{"formula": "Ga2Al3As4N", "sg": "R3m, #160", "xc": "r2SCAN", "density ρ [g/cm3]": 4.402, "avg. NN distance r_NN [Å]": 2.281, "lattice constant a [Å]": 3.849, "length of lattice vector c [Å]": 47.11, "avg. NN distance at the N site (4 neighbors) [Å]": 2.173}
{"formula": "KNbF6", "sg": "Fm-3m, #225", "xc": "HSE06", "density ρ [g/cm3]": 2.151, "avg. NN distance r_NN [Å]": 1.993, "lattice constant a [Å]": 9.124, "avg. NN distance at the K site (6 neighbors) [Å]": 2.665}
{"formula": "TiCoZn", "sg": "Cmcm, #63", "xc": "r2SCAN", "density ρ [g/cm3]": 7.202, "avg. NN distance r_NN [Å]": 2.477, "lattice constant a [Å]": 3.953, "unit cell dimension b [Å]": 8.233, "length of lattice vector c [Å]": 4.880, "avg. NN distance at the Ti site (15 neighbors) [Å]": 2.837}
{"formula": "CdZn7S8", "sg": "P3m1", "xc": "r2SCAN", "density ρ [g/cm3]": 4.236, "avg. NN distance r_NN [Å]": 2.344, "lattice constant a [Å]": 3.841, "length of lattice vector c [Å]": 25.36, "avg. NN distance at the S site (4 neighbors) [Å]": 2.362}
{"formula": "L12 Ni3In", "experimental value": "a = 3.75 Å (powder)", "xc": "r2SCAN", "density ρ [g/cm3]": 9.547, "avg. NN distance r_NN [Å]": 2.615, "lattice constant a [Å]": 3.699, "avg. NN distance at the In site (12 neighbors) [Å]": 2.615}
{"formula": "HfTaTi2N4", "sg": "I4/mmm", "xc": "PBEsol", "density ρ [g/cm3]": 10.41, "avg. NN distance r_NN [Å]": 2.160, "lattice constant a [Å]": 4.340, "length of lattice vector c [Å]": 8.655, "avg. NN distance at the Ta site (6 neighbors) [Å]": 2.164}
{"formula": "In2GaP3", "sg": "Cmc21, #36", "xc": "r2SCAN", "density ρ [g/cm3]": 4.556, "avg. NN distance r_NN [Å]": 2.456, "lattice constant a [Å]": 4.050, "unit cell dimension b [Å]": 21.17, "length of lattice vector c [Å]": 6.671, "avg. NN distance at the P site (4 neighbors) [Å]": 2.494}
{"formula": "AuGaSSe", "sg": "Cm, #8", "xc": "rVV10", "density ρ [g/cm3]": 6.561, "avg. NN distance r_NN [Å]": 2.406, "lattice constant a [Å]": 13.44, "unit cell dimension b [Å]": 4.001, "length of lattice vector c [Å]": 7.187, "lattice angle β of the conventional cell [degrees]": 98.36}
{"formula": "Cu2AlGaS4", "sg": "I-4", "xc": "HSE06", "density ρ [g/cm3]": 3.884, "avg. NN distance r_NN [Å]": 2.284, "lattice constant a [Å]": 5.354, "length of lattice vector c [Å]": 10.50, "avg. NN distance at the S site (4 neighbors) [Å]": 2.304}
{"formula": "NbPd2Cu", "sg": "P4/mmm, #123", "xc": "r2SCAN", "density ρ [g/cm3]": 10.27, "avg. NN distance r_NN [Å]": 2.757, "lattice constant a [Å]": 3.929, "length of lattice vector c [Å]": 3.868, "avg. NN distance at the Pd site (12 neighbors) [Å]": 2.764}
{"formula": "C15 TiCo2", "sg": "Fd-3m", "case": "+3% biaxial strain in the (110) plane", "xc": "r2SCAN", "density ρ [g/cm3]": 7.450, "avg. NN distance r_NN [Å]": 2.448, "smallest first-neighbour distance of titanium [Å]": 2.703, "longest Ti–neighbour distance in the first coordination sphere [Å]": 2.915, "strain along the (110) plane normal [%]": -2.140}
{"formula": "PtAl3", "sg": "P63/mmc, #194", "xc": "r2SCAN", "density ρ [g/cm3]": 7.271, "avg. NN distance r_NN [Å]": 2.510, "lattice constant a [Å]": 4.370, "length of lattice vector c [Å]": 7.623, "avg. NN distance at the Pt site (11 neighbors) [Å]": 2.693}
{"formula": "In2Al5P7", "sg": "I-4m2, #119", "xc": "r2SCAN", "density ρ [g/cm3]": 3.147, "avg. NN distance r_NN [Å]": 2.402, "lattice constant a [Å]": 3.955, "length of lattice vector c [Å]": 39.21, "avg. NN distance at the P site (4 neighbors) [Å]": 2.425}
{"formula": "MoPd2", "sg": "Immm, #71", "xc": "r2SCAN", "density ρ [g/cm3]": 11.55, "avg. NN distance r_NN [Å]": 2.724, "lattice constant a [Å]": 2.739, "unit cell dimension b [Å]": 3.952, "length of lattice vector c [Å]": 8.203, "avg. NN distance at the Pd site (12 neighbors) [Å]": 2.757}
{"formula": "CoNi2Pt3Cu6", "sg": "C2/m, #12", "xc": "r2SCAN", "density ρ [g/cm3]": 12.60, "avg. NN distance r_NN [Å]": 2.527, "lattice constant a [Å]": 4.562, "unit cell dimension b [Å]": 7.903, "length of lattice vector c [Å]": 8.492, "lattice angle β of the conventional cell [degrees]": 100.4}
{"formula": "TaRuVN3", "sg": "P3, #143", "xc": "r2SCAN", "density ρ [g/cm3]": 9.957, "avg. NN distance r_NN [Å]": 2.024, "lattice constant a [Å]": 5.098, "length of lattice vector c [Å]": 5.558, "average first-shell bond length around the Ru site [Å]": 2.090}